Simulation summary

DFT (PBEsol) predicts that VNiP (F-43m) (+1.2% shear strain between [001] and [110]) has a magnetic moment per atom of 0.58 μ_B/atom.
DFT (PBEsol) gives YVAs2 (P4/mmm) (-1.5% biaxial strain in the (001) plane) a magnetic moment per atom of 0.00 μ_B/atom.
PBE+U predicts that MnCo3Cr8O16 (P-4m2) has a magnetic moment per atom of 0.36 μ_B/atom.
r2SCAN meta-GGA predicts that Li4RuCo3O8 (R-3m) has a magnetic moment per atom of 0.81 μ_B/atom.
r²SCAN+rVV10 predicts that TiVS4 (P-3m1) has a magnetic moment per atom of 0.16 μ_B/atom.
DFT (PBE) gives MgMnOSe (Pm) (+2% biaxial strain in the (010) plane) a magnetic moment per atom of 0.00 μ_B/atom.
DFT (PBEsol) predicts that KFeCl3 (Pnma) (+1.5% biaxial strain in the (010) plane) has a magnetic moment per atom of 0.80 μ_B/atom.
Experimentally, unstrained NiTiO3 (R-3) has a saturation moment per atom of 0.446 μB (in a saturating field, 1.5 K, pulsed-field magnetisation). DFT (PBE) predicts that ilmenite NiTiO3 (R-3) (+2.4% uniaxial strain along [1-100], other dimensions held) has a magnetic moment per atom of 0.40 μ_B/atom.
DFT (PBE) gives Ba2FeNbO6 (BFN) (Amm2) (-1.5% biaxial strain in the (001) plane) a magnetic moment per atom of 0.42 μ_B/atom.
DFT-LDA predicts that V2S2SeTe (P3m1) (on the lattice of Sn2S2SeTe) has a magnetic moment per atom of 0.38 μ_B/atom.
In the lab, CoPt (tetragonal, P4/mmm) at ambient pressure shows a saturation moment per atom of 1.18 μB. vdW-DF-C09 gives Bh CoPt (at 2 GPa) a magnetic moment per atom of 1.10 μ_B/atom.
PBE+U gives Ca2CoV2O8 (Cmce) a magnetic moment per atom of 0.00 μ_B/atom.
DFT (PBEsol) predicts that VWSb2 (P-3m1) has a magnetic moment per atom of 0.24 μ_B/atom.
DFT (PBE) gives SmFe2Pb2 (I4/mmm) a magnetic moment per atom of 2.13 μ_B/atom.
revPBE predicts that Ge2VSbTe5 (P3m1) has a magnetic moment per atom of 0.23 μ_B/atom.
PBE+U predicts that LiPbFeF6 (P-31c) has a magnetic moment per atom of 0.00 μ_B/atom.
PBE+D3(BJ) gives FeTaS4 (P-6m2) (+1.5% biaxial strain in the (0001) plane) a magnetic moment per atom of 0.25 μ_B/atom.
r2SCAN meta-GGA gives K2Mn4O7 (P-31m) a magnetic moment per atom of 1.23 μ_B/atom.
DFT (PBEsol) gives ErMg2 Laves phase a magnetic moment per atom of 0.81 μ_B/atom.
LDA (VWN) gives VSnSe4 (P-3m1) a magnetic moment per atom of 0.18 μ_B/atom.
PBE+D3(BJ) predicts that CeO (cerium monoxide) (R3m) (at 9 GPa) (remark: not the ground state) has a magnetic moment per atom of 0.06 μ_B/atom.
PBE+U gives Li3Ni4ZnO8 (R-3m) a magnetic moment per atom of 0.31 μ_B/atom.
DFT (PBE) predicts that Co4InP (P-6m2) has a magnetic moment per atom of 0.52 μ_B/atom.
Experimentally, MnSi (P213) has a saturation moment per atom of 0.2 μB (B20, spontaneous moment per Mn; helimagnetic in zero field). DFT (PBE) predicts that B20 manganese silicide has a magnetic moment per atom of 0.49 μ_B/atom.
DFT-LDA predicts that MnGeO3 (manganese metagermanate) (R3c) has a magnetic moment per atom of 0.00 μ_B/atom.
DFT-LDA gives Co2PCl (R3m) (remark: doubtful: it relaxed to a cell whose proportions differ from the given one's by over 8%) a magnetic moment per atom of 0.30 μ_B/atom.
PBE+U gives Rb3Cr2F9 (P6_3/mmc) a magnetic moment per atom of 0.00 μ_B/atom.
rSCAN predicts that LaFe3Si2 (P6/mmm) (-1.2% biaxial strain in the (0001) plane) has a magnetic moment per atom of 0.00 μ_B/atom.
Experiment gives MnFe2Ge (alloy, P63/mmc) a saturation moment per atom of 1.275 μB (10 K, SQUID magnetometry up to 5 T). r2SCAN meta-GGA predicts that Heusler MnFe2Ge has a magnetic moment per atom of 1.40 μ_B/atom.
DFT (PBEsol) predicts that CoPt3Ni2 (C2/m) (+0.75% biaxial strain in the (001) plane) has a magnetic moment per atom of 0.69 μ_B/atom.
DFT-LDA gives FeCuIr4Se8 (F-43m) (+1% uniaxial strain along [001]) (remark: not the ground state) a magnetic moment per atom of 0.28 μ_B/atom.
r2SCAN meta-GGA predicts that CoCu (P-6m2) has a magnetic moment per atom of 0.88 μ_B/atom.